Simulation summary

compound; symmetry; case; method; remark; theoretical direct gap Eg,dir [eV]; measured
YNbO4; P21; -; DFT-PBE; -; 3.140; YNbO4 (monoclinic fergusonite, C2/c): band gap = 4.55 eV (powder, UV-vis diffuse reflectance)
FeSi-type RuSi; P213; -; DFT-PBE; -; 0.328; band gap = 0.31 eV (activated resistivity)
CdTe; -; (110) facet, 9.3-Å-thick slab; DFT-PBEsol; -; 1.442; bulk CdTe (cubic, F-43m): band gap = 1.44 eV (direct)
BC8 C; -; (001) facet, 8.9 Å thick hydrogen-passivated film; HSE06@PBE; -; 3.237; bulk C (diamond, Fd-3m): smallest direct gap = 7.3 eV (Γ25'v to Γ15c)
NaCl-type SrS; -; (110) facet, 4.2-Å-thick slab; DFT (r2SCAN); -; 3.198; bulk SrS (NaCl structure, Fm-3m): smallest direct gap = 4.83 eV (2 K, at X)
W2Se3S; Cm; sheet, 1 layer; HSE06@PBE; -; 2.077; -
Pb2SnSeTe2; Imm2; (100) facet, 6.7-Å-thick slab; hybrid DFT (HSE06); doubtful: the step to a band edge, which was taken from another method's bands, may not hold here; 0.243; -
Y2Sc3N5; I4/mmm; (110) facet, 9.3-Å-thick slab; DFT (r2SCAN); -; 0.456; -
ordered Sn0.25Si0.25Ge0.5; I-42d; (110) facet, 4.1 Å thick hydrogen-passivated film; GLLB-SC; -; 2.922; -
ordered In0.25Al0.75As; Cm; (010) facet, 4.1-Å-thick slab; HSE06@PBE; -; 2.679; -
CuTe2Br; P21/c; -; BLYP+D3(BJ); -; 0.909; optical gap = 1.2 eV (single crystal, 298 K, spectral reflectance)
AlBN2; P3m1; -; HSE06@PBE; -; 6.547; -
corundum-type Ga2O3; -; -; HSE06@PBE; -; 4.603; smallest direct gap = 5.32 eV (corundum)
alpha-quartz GeO2; P3221; (0001) surface, 9.6 Å film; HSE06@PBE; -; 5.336; bulk GeO2 (hexagonal, quartz type, P3121): band gap = 6.6 eV
Al2NP; P3m1; -; HSEsol; -; 0.185; -
wurtzite BP; -; (10-10) facet, 8.3-Å-thick slab; HSE06+D3(BJ); -; 2.585; BP (F-43m): smallest direct gap = 4.25 eV (film, photo- and electroreflectance)